Calculated properties

orthorhombic SrSbO2Cl in Cmcm
functional: r²SCAN+rVV10
mean atomic volume: 18 Å³ per atom

rhombohedral Er2CS in R-3m
functional: r²SCAN+rVV10
mean atomic volume: 18 Å³ per atom

La3Rh4Ge4 in Immm
functional: r²SCAN
mean atomic volume: 20 Å³ per atom

Mn2Fe5Al in I4/mmm
functional: r²SCAN
mean atomic volume: 12 Å³ per atom

hexagonal Mn6Si2B in P-62m
functional: r²SCAN
mean atomic volume: 11 Å³ per atom

rhombohedral TaNi4Al3 in R-3m
functional: r²SCAN
mean atomic volume: 12 Å³ per atom

Gd2Zn6Ge3 in P-62m
functional: r²SCAN
mean atomic volume: 18 Å³ per atom
expt.: volume = 18.29 Å³/atom (diffraction)

hexagonal Ti4C3S in P6_3/mmc
functional: r²SCAN+rVV10
mean atomic volume: 11 Å³ per atom